Compound & Space group & Case & Theory & Remark & Result & experiment \\
\hline
NbBiK$_{2}$O$_{6}$ & Pmm2 & - & LDA & - & density of states within about 0.2 eV of the Fermi level 0.234 states/eV per atom & - \\
AgAlTe2 & I-42d & +3% uniaxial strain along [100] & LDA & - & lattice constant c 11.88 Å; density 5.558 g/cm³; mean distance to the nearest neighbour 2.641 Å; shortest distance from Ag to its first shell of neighbours 2.720 Å; longest distance from Ag to its first shell of neighbours 2.721 Å; mean transverse strain -1.178 % & unstrained AgAlTe2 (I-42d): c = 11.85 Å \\
ordered AlAs$_{0.5}$Sb$_{0.5}$ & P3m1 & +2% [1-100] uniaxial strain & LDA & doubtful: the gap is so narrow that the bands may be inverted & mean electron effective mass 0.19 electron masses & - \\
Si$_{2}$GeO$_{6}$ & C222 & (010)-plane biaxial strain: +2% & r2SCAN & - & energy relative to the unstrained cell 6.449 meV/atom; mean in-plane stress, positive in tension 3.780 GPa & - \\